r2SCAN+U predicts that Na2Ni7O14 (P-1) (remark: the magnetic order is undecided) has a max. atomic moment of 0.93 μ_B, a Js of 0.00 T and a ferromagnetic stabilization energy relative to the lowest competing magnetic order of -5 meV per magnetic atom.

DFT-r2SCAN gives Mn5Co6Ge (Immm) a max. atomic moment of 3.09 μ_B, a Js of 1.78 T, a spin polarization ratio at the Fermi energy (absolute value) of 99 % and a ferromagnetic stabilization energy relative to the lowest competing magnetic order of 51 meV per magnetic atom.

r2SCAN+U gives Li4FeNbW2O12 (P1) a max. atomic moment of 3.94 μ_B, a Js of 0.00 T and a ferromagnetic stabilization energy relative to the lowest competing magnetic order of -12 meV per magnetic atom.

r2SCAN+U predicts that Sr15Cu8CdO24 (C2) has a max. atomic moment of 0.54 μ_B, a Js of 0.00 T and a ferromagnetic stabilization energy relative to the lowest competing magnetic order of -181 meV per magnetic atom.

r2SCAN+rVV10 predicts that Bi24ZrSb7Te48 (Cm) has a max. atomic moment of 0.44 μ_B, a Js of 0.00 T and a ferromagnetic stabilization energy relative to the lowest competing magnetic order of -2 meV per magnetic atom.

DFT-r2SCAN gives Fe4GaAl3 (P4/mmm) a max. atomic moment of 2.54 μ_B, a Js of 0.00 T, a spin polarization ratio at the Fermi energy (absolute value) of 0.00 % and a ferromagnetic stabilization energy relative to the lowest competing magnetic order of -121 meV per magnetic atom.

DFT-r2SCAN gives TmMoO4 (C2/c) (remark: 4f moments left out) a max. atomic moment of 0.46 μ_B, a Js of 0.00 T and a ferromagnetic stabilization energy relative to the lowest competing magnetic order of -2 meV per magnetic atom.

r2SCAN+rVV10 predicts that La4SiO2 (Cmcm) (remark: the magnetic order is undecided) has a max. atomic moment of 0.08 μ_B, a Js of 0.06 T and a spin polarization ratio at the Fermi energy (absolute value) of 13 %.

r2SCAN+U+rVV10 predicts that Cu2VO3(PO4) (Cc) has a max. atomic moment of 0.74 μ_B, a Js of 0.00 T and a ferromagnetic stabilization energy relative to the lowest competing magnetic order of -4 meV per magnetic atom.

DFT-r2SCAN predicts that Y3InN (Cmcm) (remark: the magnetic order is undecided) has a max. atomic moment of 0.07 μ_B, a Js of 0.00 T and a spin polarization ratio at the Fermi energy (absolute value) of 0.00 %.

r2SCANh gives Li2Mn3Si3O10 (C2/c) a max. atomic moment of 4.25 μ_B, a Js of 0.00 T and a ferromagnetic stabilization energy relative to the lowest competing magnetic order of -20 meV per magnetic atom.

r2SCAN+U gives double perovskite La2CoPtO6 a max. atomic moment of 2.56 μ_B, a Js of 0.00 T and a ferromagnetic stabilization energy relative to the lowest competing magnetic order of -3 meV per magnetic atom. As measured, it has an ordered moment of 2.8 μB (monoclinic double perovskite, for Co, 12 K, neutron powder diffraction).

r2SCAN+U predicts that Ba7La16Cu4Pt4SnO40 (P1) (remark: the magnetic order is undecided) has a max. atomic moment of 0.63 μ_B, a Js of 0.04 T and a ferromagnetic stabilization energy relative to the lowest competing magnetic order of 0.0 meV per magnetic atom.

DFT-r2SCAN predicts that CrGeO4 (I4_1md) has a max. atomic moment of 1.78 μ_B, a Js of 0.41 T and a ferromagnetic stabilization energy relative to the lowest competing magnetic order of 30 meV per magnetic atom.

DFT-r2SCAN predicts that UCoSn (P-62m) has a max. atomic moment of 2.22 μ_B, a Js of 0.42 T and a spin polarization ratio at the Fermi energy (absolute value) of 60 %. Measurements on it find a saturation moment per atom of 0.4033 μB.

r2SCANh predicts that Cu2NiSiO5 (C2/m) has a max. atomic moment of 1.71 μ_B, a Js of 0.00 T and a ferromagnetic stabilization energy relative to the lowest competing magnetic order of -2 meV per magnetic atom.

r2SCAN+rVV10 predicts that GdI2 (P6_3/mmc) (remark: the magnetic order is undecided) has a max. atomic moment of 7.41 μ_B, a Js of 0.00 T and a ferromagnetic stabilization energy relative to the lowest competing magnetic order of 0.0 meV per magnetic atom. As measured, it has a saturation moment per atom of 2.44 μB (bulk).

DFT-r2SCAN predicts that MnFe4Ga (P3m1) has a max. atomic moment of 3.10 μ_B, a Js of 2.05 T, a spin polarization ratio at the Fermi energy (absolute value) of 34 % and a ferromagnetic stabilization energy relative to the lowest competing magnetic order of 30.7 meV per magnetic atom.

DFT-r2SCAN gives Ru2Be2Ga (I4/mmm) (remark: the magnetic order is undecided) a max. atomic moment of 0.25 μ_B, a Js of 0.00 T, a spin polarization ratio at the Fermi energy (absolute value) of 0.00 % and a ferromagnetic stabilization energy relative to the lowest competing magnetic order of -2 meV per magnetic atom.

DFT-r2SCAN predicts that Pt3Ru(SO4)4 (P-1) (remark: the magnetic order is undecided) has a max. atomic moment of 1.28 μ_B and a Js of 0.07 T.

r2SCAN+U predicts that Ni2VO2(BO3) (P2_12_12) has a max. atomic moment of 1.70 μ_B, a Js of 0.00 T and a ferromagnetic stabilization energy relative to the lowest competing magnetic order of -54 meV per magnetic atom.

DFT-r2SCAN gives Y2CuO4 (Cmce) a max. atomic moment of 0.50 μ_B and a Js of 0.00 T.

r2SCAN+U gives RbBa2Cr2F11 (I4/mmm) a max. atomic moment of 2.38 μ_B, a Js of 0.00 T and a ferromagnetic stabilization energy relative to the lowest competing magnetic order of -12 meV per magnetic atom.

DFT-r2SCAN predicts that Cr2GeO6 (P4_2/mnm) has a max. atomic moment of 1.80 μ_B, a Js of 0.55 T and a ferromagnetic stabilization energy relative to the lowest competing magnetic order of 31 meV per magnetic atom.

r2SCAN+U predicts that FeAlO3 (R-3) has a max. atomic moment of 3.95 μ_B, a Js of 0.00 T and a ferromagnetic stabilization energy relative to the lowest competing magnetic order of -13 meV per magnetic atom. Experiment gives FeAlO3 (orthorhombic, Pna21) a saturation moment per atom of 0.08 μB (powder, approximate, spontaneous magnetization per Fe).

DFT-HSE06 predicts that FeVMoO7 (P-1) has a max. atomic moment of 4.05 μ_B, a Js of 0.00 T and a ferromagnetic stabilization energy relative to the lowest competing magnetic order of -4 meV per magnetic atom. Experimentally, it has an ordered moment of 4 μB (for Fe, at 4 K, by neutron diffraction).

r2SCAN+rVV10 gives Pb4Sn11MoTe16 (I4/mmm) (remark: the magnetic order is undecided) a max. atomic moment of 2.85 μ_B, a Js of 0.05 T, a spin polarization ratio at the Fermi energy (absolute value) of 90 % and a ferromagnetic stabilization energy relative to the lowest competing magnetic order of 4 meV per magnetic atom.

DFT-r2SCAN predicts that InCrO3 (Pnma) has a max. atomic moment of 2.38 μ_B, a Js of 0.00 T and a ferromagnetic stabilization energy relative to the lowest competing magnetic order of -23 meV per magnetic atom. Experimentally, InCrO3 (Pnma) has an ordered moment of 2.5 μB (for Cr, at 1.5 K, by neutron diffraction, on a polycrystal).

DFT-r2SCAN gives Sc10Ga3Sb3 (P-62m) (remark: the magnetic order is undecided) a max. atomic moment of 0.09 μ_B, a Js of 0.03 T, a spin polarization ratio at the Fermi energy (absolute value) of 9 % and a ferromagnetic stabilization energy relative to the lowest competing magnetic order of 1 meV per magnetic atom.

r2SCAN+U gives CaMnF6 (R-3) (remark: the magnetic order is undecided) a max. atomic moment of 2.49 μ_B, a Js of 0.32 T and a ferromagnetic stabilization energy relative to the lowest competing magnetic order of 0.0 meV per magnetic atom.

r2SCAN+rVV10 predicts that CdCr2SeS3 (Imm2) has a max. atomic moment of 2.82 μ_B, a Js of 0.50 T and a ferromagnetic stabilization energy relative to the lowest competing magnetic order of 7 meV per magnetic atom.

DFT-r2SCAN gives ReAl2 (Fddd) (remark: the magnetic order is undecided) a max. atomic moment of 0.40 μ_B, a Js of 0.14 T, a spin polarization ratio at the Fermi energy (absolute value) of 25 % and a ferromagnetic stabilization energy relative to the lowest competing magnetic order of 5 meV per magnetic atom.